How well do first-principles methods describe BaAg2SnS4 (I222)?

Volume: expt.: 24.78 Å³/atom (diffraction) | calculated: r2SCAN+D3 24.71 Å³/atom; SCAN 25.29 Å³/atom; HSE06 25.65 Å³/atom; BEEF-vdW 26.8 Å³/atom; PBE0 25.6 Å³/atom; MS2 25.36 Å³/atom; RPBE 28.03 Å³/atom; GGA-PBE 26.13 Å³/atom; r2SCANh 25.34 Å³/atom; r²SCAN 25.4 Å³/atom; rev-vdW-DF2 24.97 Å³/atom; LDA 23.29 Å³/atom; OFR2 24.46 Å³/atom; GGA-PBEsol 24.24 Å³/atom
Density: expt.: 4.994 g/cm³ (orthorhombic, directly measured density); 5.003 g/cm³ (orthorhombic, single crystal, X-ray density) | calculated: HSE06 4.859 g/cm³; r2SCANh 4.91 g/cm³; r²SCAN 4.9 g/cm³; vdW-DF-cx 5.11 g/cm³; HSEsol 5.1 g/cm³; GGA-PBE 4.76 g/cm³; r2SCAN+rVV10 5.04 g/cm³
Band gap: expt.: 1.77 eV (powder, UV-Vis-NIR diffuse reflectance) | calculated: an optimally tuned hybrid with spin-orbit coupling, on the r2SCAN structure 1.80 eV; r2SCAN+D4 0.80 eV; GGA-PBEsol 0.26 eV; LC-ωPBE, on the r2SCAN structure 6.10 eV; PBE0 2.09 eV; LAK 1.09 eV; HSE06 1.39 eV; LDA 0.28 eV; GGA-PBE 0.47 eV; r²SCAN 0.82 eV; GW (G0W0@HSE06) 1.80 eV; AM05 0.44 eV; SCAN 0.77 eV; WC 0.33 eV